Calculated properties

PET-OMat-S (machine-learned potential) predicts that Li3Ti2Ir3B in No. 160 has a G_H of 56.63 GPa, a modulus of elasticity (Hill average) of 149.8 GPa, an elastic stiffness coefficient c11 of 289.5 GPa, an elastic stiffness coefficient c12 of 102.0 GPa, an elastic stiffness coefficient c13 of 78.33 GPa and an elastic stiffness coefficient c33 of 199.1 GPa. PBEsol gives YAlN2 in P4/mmm (on the lattice of ScAlN2) (remark: without LO-TO splitting) a maximum zone-center phonon frequency (no LO-TO splitting) of 776 1/cm. PBE gives Cu2As2S3TeSe2 in No. 8 a DOS within ~0.2 eV of E_F of 0.302 states/eV per atom. LDA predicts that Sn3SSe5 in No. 156 has a m_h* (harmonic average over directions) of 0.548 m_0. PBEsol predicts that CuSnO2 in No. 74 (under biaxial strain of +2% in the (100) plane) has a DOS within ~0.2 eV of E_F of 0.456 states/eV per atom, a spin polarisation near the Fermi level of 8.62 %, a maximum spin magnetic moment on a single atom of 0.201 μB, a ΔE vs. the undeformed cell of 3.622 meV/atom and a mean in-plane normal stress in the tension-positive convention of 1.954 GPa. PET-OMat-S (machine-learned potential) gives Ga5AlP6 in No. 157 a formation energy of -0.5 eV/atom. r²SCAN+D3(BJ) gives Ru3Pd2Ge2Si3 in No. 65 (under an applied pressure of 1.5 GPa) a volume per atom of 13 Å3/atom. PBEsol predicts that CoPt3Al6 in No. 156 has a volume per atom of 15 Å3/atom. PBE predicts that InVO4 (indium orthovanadate) in No. 65 has a conduction-band effective mass of 0.82 m_0. r²SCAN predicts that Al (aluminium) (under an applied pressure of 3 GPa) has a cell length a of 3.950 Å, a density of 2.909 g/cc, a mean nearest-neighbour (NN) spacing of 2.793 Å, a distance from aluminum to the closest atom in its first coordination shell of 2.793 Å, a longest Al bond length in the first coordination shell of 2.793 Å and a volumetric strain of -2.952 %. When Al (Fm-3m) at ambient pressure is measured, a = 4.032 Å (extrapolated to 0 K). When Al (cubic, Fm-3m) at ambient pressure is measured, the density is 2.7 g/cm³ (293 K). PBEsol predicts that HoBi (holmium monobismuthide) in No. 225 ([110]–[001] shear strain: +1.5%) has a calculated E_gap of 0.0 eV. As measured, unstrained HoBi (Fm-3m) has a band gap of 0 eV (metallic, no gap). RPBE gives Mg2CdZnO4 in R-3m a bulk modulus K of 125 GPa. PBE predicts that a sheet of CdSiSeTe2 (+1% uniaxial strain in its plane, at right angles to a shortest lattice vector, other dimensions held) (remark: doubtful) has a DOS within ~0.2 eV of E_F of 0.376 states/eV per atom. PBEsol gives NaNbSe2 in No. 194 ((0001) plane strained biaxially by +2.4%, remaining dimensions unchanged) a m_h* (harmonic average over directions) of 0.733 m_0, a ΔE vs. the undeformed cell of 11.50 meV/atom and a mean in-plane normal stress in the tension-positive convention of 3.945 GPa. LDA (VWN) gives SnCoO2 in No. 47 a magnetic moment per atom of 0.0 μB per atom. r²SCAN gives Cs2RbMnO3 in P212121 a maximum spin magnetic moment on a single atom of 3.490 μB. PBE predicts that WRe3S4Te4 in No. 156 (remark: doubtful: it includes the strain energy of another functional's geometry) has a formation energy of -0.1 eV/atom. PBE predicts that Cd5Zn3Se8 in Cm has a calculated E_g (direct) of 0.594 eV. PBEsol predicts that ordered ZrGe0.75Sn0.25 in No. 156 (under biaxial strain of +1.2% in the (0001) plane) has a (0001) out-of-plane strain of -1.064 %. rev-vdW-DF2 predicts that Ge2Ga2O5 in No. 164 (under an applied pressure of 0.5 GPa) has a volumetric strain of -0.764 %. PBE predicts that PtSi (platinum monosilicide) in No. 186 has a volume per atom of 20 Å3/atom. When PtSi (Pnma) is measured, the volume is 14.95 Å³/atom (diffraction). PBE predicts that CuGaI4 in I-4 (+1.5% biaxial strain in the (001) plane) has a volume per atom of 43 Å3/atom. In experiments on unstrained CuGaI4 (I-4), the volume is 35.91 Å³/atom (diffraction). HSE06 gives ScInGa2O6 in No. 146 a calculated E_gap of 4.2 eV. MACE-MPA-0 (machine-learned potential) gives beta-dimagnesium diphosphate (under biaxial strain of -1.6% in the (001) plane) a volume per atom of 11 Å3/atom. Experimentally, unstrained Mg2P2O7 (C2/m) has a volume of 10.69 Å³/atom (diffraction). PBEsol gives LaYTi2S6 in No. 225 a formation energy of -1.5 eV/atom. HSE06@PBE gives ordered Ga0.5Al1.5O3 in No. 8 (+0.8% uniaxial strain parallel to [001]) a calculated E_g (direct) of 5.947 eV. In experiments on Ga0.5Al1.5O3 (alloy, R-3c), the band gap is 7.88 eV (film, XPS energy-loss onset). PBEsol gives MnFePtNi5 in No. 71 a volume per atom of 11 Å3/atom. SCAN gives HfZr2TiN4 in No. 12 (-1% uniaxial strain parallel to [001]) a DOS within ~0.2 eV of E_F of 0.359 states/eV per atom. LAK predicts that YLuO3 in No. 156 (under biaxial strain of +3% in the (0001) plane) has a m_h* (harmonic average over directions) of 0.997 m_0, a ΔE vs. the undeformed cell of 19.93 meV/atom and a mean in-plane normal stress in the tension-positive convention of 8.069 GPa. PBEsol gives Ba2TiSnO6 in P4mm (+3% uniaxial strain along [110]) an average transverse strain of -0.796 %. r²SCAN gives NaBiO2 in No. 166 a cell length a of 3.512 Å, a unit cell dimension c of 16.88 Å, a density of 7.291 g/cc and a mean nearest-neighbour (NN) spacing of 2.442 Å. PBEsol predicts that ordered GaP0.6As0.4 in No. 44 (using the In5P3As2 cell parameters) has a bulk modulus K of 21 GPa.